DFT results

GaAl4As5 (space group Imm2)
functional: PBE+D3(BJ)
remark: doubtful
mean electron mass: 0.33 electron masses

Pt2SSe3, sheet
functional: r²SCAN
remark: doubtful
electron affinity: 4.27 eV

InGa3Se3S (space group P3m1), -1% biaxial strain in the (0001) plane
functional: PET-OMat-S+D3(BJ) (machine-learned potential)
volume: 24.5 Å³ per atom

LaGaO3 (lanthanum gallate) (space group I4/mcm)
functional: PBE
remark: doubtful: it includes the strain energy of another functional's geometry
energy relative to the R-3c structure: 8.17 meV/atom

MoSiC2 (space group P63mc), -2% biaxial strain in the (0001) plane
functional: PBE
strain normal to the (0001) plane: 1.081 %

SnCuO2 (space group P4mm), at 4 GPa
functional: PBE+D3(BJ)
volume: 13.4 Å³ per atom

MnNi7O8 (space group Fm-3m)
functional: r²SCAN
net moment: 0.19 μB per atom

NiSi2 (space group Fm-3m), at 16 GPa
functional: r²SCAN
volume: 12.0 Å³ per atom
experiment: NiSi2 (Fm-3m) at ambient pressure: volume 13.17 Å³/atom (diffraction)